First-principles data

Calculations on PtIrGe2Si2 (R-3m) (-1.2% biaxial strain in the (0001) plane) with TM yield an electronic DOS in a window of about ±0.2 eV centered on the Fermi energy of 0.216 states/eV per atom.
With evGW0@r²SCAN, we obtain for CdCa2O3 (P-3m1) a calculated bandgap energy of 4.35 eV.
Calculations on Cd2SSe (I41/amd) with DFT-r2SCAN yield a calculated bandgap energy of 0.25 eV.
Calculations on α-quartz GeO2 (P3121) (-2% uniaxial strain along [0001]) with AM05 yield a strain energy Es of 1.616 meV/atom and an axial stress under uniaxial loading (tensile positive) of -1.946 GPa.
Calculations on InTe (Fm-3m) with rev-vdW-DF2 yield a cell volume per atom of 30.4 Å³/atom. In the lab, InTe (Fm-3m) shows a volume of 29.22 Å³/atom (diffraction).
Calculations on Pb2InLiO6 (P-31m) with DFT-PBEsol yield a cell volume per atom of 13.1 Å³/atom.
Calculations on GaIn3Se3S (R3m) (+2.4% shear strain between [11-20] and [0001]) with HSE06+D3(BJ) yield a calculated bandgap energy of 1.29 eV.
With DFT-PBEsol, we obtain for AuPt4Tb (F-43m) a net magnetic moment μ of 1.05 μB per atom.